First-principles data

Formula; Symmetry; Theory; Result; experimental value
SnSe2; #166; LDA; computed smallest direct gap 0.387 eV; SnSe2 (P-3m1): smallest direct gap = 1.62 eV (optical measurement)
InGa3AlAs5; #160; HISS+SOC; computed smallest direct gap 1.105 eV; -
CuAuSn; I4mm; PBEsol; resistivity at 300 K 13.1 μΩ cm; -
AlB3N4; #6; rev-vdW-DF2; computed band gap 2.77 eV; -